Calculated properties

formula	symmetry	system	theory	remark	result	experimental value
Al5Ni2Ti	I4/mmm, #139	-	DFT-r2SCAN	-	lattice constant a 3.917 Å; lattice constant c 14.26 Å	-
Pd3Pt4Sb	C2/m, #12	-	DFT-r2SCAN	-	lattice constant a 5.664 Å; lattice constant b 5.664 Å; lattice constant c 8.328 Å	-
Al4Mo2Sc(1 0 1) slab	I4/mmm, #139	thickness t = 12.3 Å	DFT-r2SCAN	-	density of states within about 0.2 eV of the Fermi level 0.433 states/eV per atom	-
Zn2CuBa	R3m, #160	-	DFT-r2SCAN	-	lattice constant a 4.345 Å; lattice constant c 17.27 Å; density 5.852 g/cm³; mean distance to the nearest neighbour 2.701 Å; shortest distance between two atoms 2.518 Å	-
MnNiN2	I-42d	-	HSEsol	-	calculated band gap 0.00 eV	-
CuTiHf(1 0 0) slab	P4/nmm, #129	thickness t = 7.6 Å	r²SCAN+D3(BJ)-ATM	-	surface energy 2.47 J/m2	-
GaInSe3	P21/m, #11	two-dimensional crystal, 3 monolayers	HSE06+D3(BJ)	doubtful	electron affinity 4.18 eV	-
Co3MnSc2	P-3m1, #164	-	DFT-PBEsol	-	net moment 0.75 μB/atom	-
CdS(11-20) slab	R3m, #160	thickness t = 10.3 Å	HSE12s	-	ionization energy 6.70 eV	CdS (P63mc): ionisation energy = 7.21 eV
TiZnLa2O6	P21/c, #14	-	DFT-HSE06	-	calculated smallest direct gap 4.747 eV	band gap = 3.9 eV (powder, diffuse reflectance)
HgBeS2(1 1 0) slab	I-42d, #122	thickness t = 5.8 Å	DFT-PBEsol	-	ionization energy 6.27 eV	-
AlNiPdRh	F-43m, #216	Pd_Al^0 center, cell size N_atoms = 32	DFT-HSE06	doubtful: the run may have ended in a false, metastable or unconverged electronic or spin state	density of states within about 0.4 eV of the Fermi level 0.315 states/eV per atom; spin polarisation near the Fermi level -45.40 %; net spin moment of the cell 13.28 μB; largest spin moment on one atom 1.403 μB	-